Simulation summary

tetragonal CaLaNa₆Te₂ (P4/nmm) / r2SCAN, from the optical spectrum / intraband plasma frequency 2.73 eV
trigonal Ir₈N₆Re₁₂Sc₉ (P312) / r2SCAN / enthalpy of formation -0.9 eV per atom
V2B2C (R-3m) / isotropic Eliashberg theory in r2SCAN / r2SCAN-based critical temperature within the isotropic Migdal–Eliashberg formalism 19.8 K
monoclinic Cu₂MoO₄ (P2/c), temperature: 900, bands: hse06, doping: 19 / Boltzmann transport at a constant relaxation time (r2SCAN's bands fitted to HSE06's, with spin-orbit coupling) / Seebeck coefficient at 900 K and a hole concentration of 10¹⁹ cm⁻³ in the constant relaxation time approximation 626 μV K⁻¹ / hole conductivity effective mass at 900 K and a carrier concentration of 10¹⁹ cm⁻³ 3.60 m_e / Nv*K* (p-type, 10¹⁹ cm⁻³, 900 K) 1.3 / power factor S²σ at optimal hole doping at 900 K for a relaxation time of 10 fs 40.5 μW/(cm K²) / best-axis power factor S²σ at optimal hole doping at 900 K for a relaxation time of 10 fs 74.5 μW/(cm K²) / peak σS² along the most favourable axis relative to σS² along the least favourable axis at equal p-type doping (900 K) 6.1
hexagonal NTc₂ (P6₃/mmc) / r2SCAN / bulk modulus 366 GPa
BaCoN (Pnma) / HSE06 / theoretical Eg (direct) 0.70 eV
orthorhombic Te₅Th₂ (Cmcm) / r2SCAN+D4 / spectral bandwidth of optical hyperbolicity 0.62 eV / chroma C* 3 / color coordinate L* 63 / red–green coordinate a* 2 / CIELAB yellow-blue coordinate b* -3 / plasma energy (minimum over polarisation directions) 0.23 eV
orthorhombic Br₂FSc (Immm), temperature: 300 / Boltzmann equation in PET-MAD, on a structure that the potential relaxed and DFT didn't / direction-averaged lattice thermal conductivity at 300 K from the phonon BTE with a machine-learning interatomic potential 6.08 W m⁻¹ K⁻¹ / maximum directional lattice thermal conductivity κ_lat at T = 300 K (BTE with MLIP force constants) 9.65 W m⁻¹ K⁻¹ / lattice thermal conductivity along the least conductive direction at 300 K (BTE, machine-learned potential) 0.29 W m⁻¹ K⁻¹ / κL anisotropy (max/min) at 300 K from the phonon BTE with an ML potential 33.48 / κL,avg (300 K, isotopically pure, BTE, MLIP) 6.10 W m⁻¹ K⁻¹ / mean frequency-normalised phonon linewidth at 300 K from MLIP-based Boltzmann transport 3.20 %
monoclinic TcZr₈ (C2/m) / r2SCAN / volume per atom 22 Å³/atom
Nb6Si5 (Ibam), (251) surface / r2SCAN / surface energy per unit area 2.2 J/m²
tetragonal Al₇GeOs₄ (P4mm) / r2SCAN, from the Fermi surface / ⟨ωp⟩ 2.61 eV
tetragonal As₄Ga₂SiZn (I-42m), temperature: 300 / Boltzmann equation in r2SCAN / directionally averaged lattice contribution to the thermal conductivity at 300 K (DFT, r2SCAN) 25.3 W m⁻¹ K⁻¹ / minimum principal component of κph(300 K) from the BTE at the r²SCAN level 24.76 W m⁻¹ K⁻¹ / highest-to-lowest directional ratio of lattice thermal conductivity κl at 300 K obtained by solving the BTE with r2SCAN force constants 1.03 / average phonon linewidth-to-frequency ratio at 300 K from the Boltzmann transport equation with r2SCAN 0.44 % / ratio of coherence conductivity κc to total lattice thermal conductivity κL at 300 K (BTE with the r2SCAN functional) 0.45 %
orthorhombic BiPt₂Ra₆Tl (Pmn2₁) / r2SCAN+rVV10 / modulus of elasticity in shear 10 GPa / Young's modulus E 27 GPa
chalcopyrite CdSb₂Si, temperature: 600, bands: hse06, carriers: electrons, doping: 19 / r2SCAN's bands fitted to HSE06's (with spin-orbit coupling) / bandgap of the input band structure (HSE06 with SOC) 0.77 eV
CsCl-type MgPd (Pm-3m) / r2SCAN / net magnetization 0.0 μ_B/atom
rhombohedral BeK₄Sb₂ (R-3m) / HSE06 / theoretical Eg (direct) 1.69 eV / theoretical band gap with SOC 1.51 eV
triclinic Mo₆O₂₀Zr (P-1) / rev-vdW-DF2 / volume per atom 14 Å³/atom
rhombohedral Ga₂Li₄Zn (R-3m) / r2SCAN / net magnetization 0.0 μ_B/atom
orthorhombic GaO₄Sb (Cmmm), temperature: 300 / r2SCAN / c-axis κ_lat at 300 K from first-principles Boltzmann transport (r²SCAN) 44.78 W m⁻¹ K⁻¹
monoclinic As₂Br₂Cd₃Hg (P2/m) / r2SCAN+rVV10 / conduction-band density of states effective mass 0.19 m_e / m*_DOS,h 0.98 m_e / smallest vertical gap to the next band up among states near the conduction band edge 1.11 eV / electron effective mass in the lightest direction 0.11 m_e / effective electron mass mn* in the direction of largest mass 0.30 m_e / energy separation between the CBM and the opposite-spin conduction band edge 0.00 eV
Sr3Ag8TiNb3O13 (P4/nmm) / r2SCAN+rVV10 / polarization-dependent reflectance difference (633 nm) 14 points
CaAlSi4 (R-3m) / r2SCAN (remark: only rough, in a semimetal) / middle principal plasma frequency normalised by the highest 0.96
Cu7AuAl16 (Fm-3m) / phonons alone in r2SCAN, at 300 K / electron λ_mfp (300 K, r2SCAN) 18.5 nm
cubic Al₃In₂Nd₃O₁₂ (Ia-3d) / r2SCAN (remark: 4f moments left out) / net magnetization 0.0 μ_B/atom
kyawthuite (BiSbO4) (C2/c) / r2SCAN+rVV10 / volume per atom 13 Å³/atom [measured: volume = 12.86 Å³/atom (293 K, diffraction)]
hexagonal Au₂Ba (10-11) surface (P6/mmm) / r2SCAN+rVV10 / surface energy per unit area 0.7 J/m²
cubic Ag₆Cu₂Si₂Zn₃ (P-43m) / r2SCAN / modulus of elasticity in shear 40 GPa / Young's modulus E 107 GPa
rhombohedral SeTeZn₂ (R3m) / r2SCAN+rVV10 / enthalpy of formation -0.7 eV per atom
orthorhombic CrCsF₃O₃V (Pnma), temperature: 300 / Boltzmann equation in the hybrid HSE06 / mean relative phonon linewidth at 300 K (HSE06) 2.6 % / relative coherence contribution to the lattice thermal conductivity at 300 K (HSE06) 27 %
tetragonal AlCu₄S₅ (301) surface (I-4) / r2SCAN / surface energy per unit area 0.6 J/m²
tetragonal Be₂SSe (P-4m2), temperature: 300 / Boltzmann equation in PET-MAD, on a structure that the potential relaxed and DFT didn't / relative weight of the Wigner coherence term in κ_lat at 300 K (BTE with an ML interatomic potential) 0.11 % / 4-phonon scattering normalised by total scattering for heat-transporting modes at 300 K (phonon Boltzmann equation, MLFF) 4.8 % / phonon mean free path at 50% cumulative lattice thermal conductivity at 300 K (BTE, machine-learning potential) 202.3 nm / κ_lat (a axis, 300 K, MLIP-BTE) 90.62 W m⁻¹ K⁻¹ / κL along b at 300 K (BTE, MLIP) 90.62 W m⁻¹ K⁻¹ / c-axis κ_lat at 300 K from Boltzmann transport with a machine-learned force field 68.43 W m⁻¹ K⁻¹
cubic LiNi₇O₈ (Fm-3m) / r2SCAN (remark: the magnetic order is undecided) / maximum atomic magnetic moment μ_max 1.59 Bohr magnetons / saturation magnetization 0.08 T / Fermi-level spin polarization magnitude 100 % / E(lowest non-FM order) − E(FM) -129 meV per magnetic atom